Computed values

- LuTaO4 in P-4m2, at p = 6 GPa: GGA-PBEsol lowest optical phonon at the zone centre (negative if imaginary) -123.3 cm⁻¹
- CaMg2Sb2 in P-3m1, +1.2% strain applied along the [1-100] axis: PBE+D3 (remark: doubtful: the cell isn't fully relaxed) volume 28.7 Å³ per atom [experiment: unstrained CaMg2Sb2 (P-3m1): volume 28.51 Å³/atom (diffraction)]
- Mg4PbSi in R3m, lattice parameters set to In4PbSi values: GGA-PBEsol density of states within about 0.2 eV of the Fermi level 0.460 states/eV per atom
- ScCu2GaO4 in P-3m1: LDA+U calculated smallest direct gap 2.215 eV
- BaSrZr2O6 in I4/mmm: PBE0@PBE calculated band gap 5.77 eV
- Al2AsP in P-4m2, +3% strain applied along the [001] axis: PBE+D3(BJ) calculated band gap 1.09 eV
- Ni8SiGe7 in Pm: LDA (remark: doubtful: it includes the strain energy of another functional's geometry) energy of formation -0.32 eV per atom
- MgZnO2 in P3m1, -1.6% strain applied along the [0001] axis: HSE06@PBE calculated smallest direct gap 3.501 eV [experiment: MgZnO2 (alloy, P63mc): band gap 4.5 eV (film)]
- SnGeO4 in P-42_1m: GGA-PBEsol (remark: without LO-TO splitting) top optical phonon 781 cm⁻¹
- Ba3ZrSn2O9 in P-3m1: r²SCAN (remark: doubtful) hole mass (harmonic mean over directions) 1.168 m_e
- TiHfMoSi6 in P2: r²SCAN density 6.286 g/cm³, mean distance to the nearest neighbour 2.551 Å, lattice constant a 4.750 Å, lattice constant b 6.572 Å, lattice constant c 4.766 Å, β of the conventional cell 119.4 °
- CoPd in R-3m: revPBE density of states within about 0.2 eV of the Fermi level 1.069 states/eV per atom, mean Fermi velocity 3.609 10⁵ m/s, spin polarisation near the Fermi level -74.21 %, largest spin moment on one atom 1.946 μB [experiment: CoPd (phase not stated): ordered moment 1.97 μB (for Co, neutron diffraction)]
- SnFCl in P4/nmm: r²SCAN calculated smallest direct gap 3.241 eV
- BiS3 in R3m: PET-OMAD-S (machine-learned potential) energy of formation 0.11 eV per atom
- HfPtS2Se2 in P3m1: rev-vdW-DF2 (remark: without LO-TO splitting) top optical phonon 313 cm⁻¹
- PbGe3 in P-4m2: r2SCAN+rVV10 (remark: without LO-TO splitting) top optical phonon 248 cm⁻¹